Computed values

| crystal | space group | system | method | net spin moment [μB per atom] | experimental value |
|---|---|---|---|---|---|
| MgHf2Ni9 | P4/mmm, no. 123 | (001) in-plane biaxial strain of +2.4%, no out-of-plane cell relaxation | DFT-PBEsol | 0.1 | - |
| Ge2MnSe4 | C2/m, no. 12 | ↑↑ spin arrangement | LDA (VWN) | 0.4 | - |
| UBiTe | P4/nmm | +2% biaxial strain in the (001) plane | rVV10 | 0.9 | unstrained UBiTe (P4/nmm): saturation moment per atom = 0.7333 μB (single crystal, along c, 2 K, VSM magnetisation against field) |
| Ba2WCuO6 | I4/mmm, no. 139 | - | BEEF-vdW | 0.1 | - |